[r²SCAN] Co2Zn (Cmcm, #63): density = 8.83 g/cc, formation energy ΔE_cp relative to the most competing phases = 106 meV/atom, cohesion energy = 3.57 eV atom⁻¹, electronic DOS g(E_F) = 0.80 per eV per atom
[r²SCAN] Ta4GaC3 (P63/mmc): elongation of the equilibrium crystal habit = 1.09, equilibrium crystal shape (ECS) flatness = 1, surface area fraction of the dominant form on the equilibrium crystal shape = 38 %, weighted surface energy of the Wulff shape = 2.44 J m-2, formation energy at a particle size of 5 nm = -0.413 eV atom⁻¹, sphericity Ψ of the equilibrium particle shape = 0.94
[r²SCAN+U] ordered K1.5Na0.5Ni2Si2O7 (P312, #149), neutral O vacancy, O-rich: formation enthalpy = 6.02 eV
[HSE06] Cs8Zr4Ti10TaSiAsO35 (P1, #1): calculated band-gap energy = 2.78 eV
[r²SCAN+rVV10] w-BN (P63mc): cell volume per atom = 5.9 Å3/atom; vs experimental value: BN (F-43m): volume = 5.91 Å³/atom (diffraction)
[r²SCAN] ordered In0.5Ga1.5O3 (P-1, #2): hole self-trapping energy = 0.59 eV, separation between the STH level and the top of the valence band = 1.64 eV
[r²SCAN+U] FeAl10Mo9O30 (P1, #1): highest magnetic moment on any atom = 3.66 Bohr magnetons, J_s = 0.00 T, energy change from FM to the most stable non-FM ordering = -110 meV per magnetic atom
[r²SCAN] W5Re2Ge2 (I4/mmm, #139), (001) surface: specific surface energy = 1.03 J m-2
[r²SCAN] Mg8Zn3GaSe12 (P1), (112) surface: specific surface energy = 0.47 J m-2
[r²SCAN] Rh5Ge3 (R-3m, #166), (01-12) surface: specific surface energy = 1.82 J m-2
[r²SCAN+rVV10] ZrS2 (Fd-3m, #227): weighted surface energy of the Wulff shape = 0.76 J m-2, surface area fraction of the dominant form on the equilibrium crystal shape = 54 %, equilibrium crystal shape (ECS) flatness = 1, elongation of the equilibrium crystal habit = 1, sphericity Ψ of the equilibrium particle shape = 0.93, formation energy at a particle size of 5 nm = -1.644 eV atom⁻¹
[r²SCAN] BiPt2Te3 (P-3m1, #164), (0001) surface, slab: large: energy of carbon adsorption with the regularized-restored SCAN (r²SCAN) functional = 4.81 eV, r2SCAN-calculated adsorption energy E_ads for CH3 = 0.97 eV, ΔE(C*) − ΔE(CH3*) computed with r2SCAN = 3.84 eV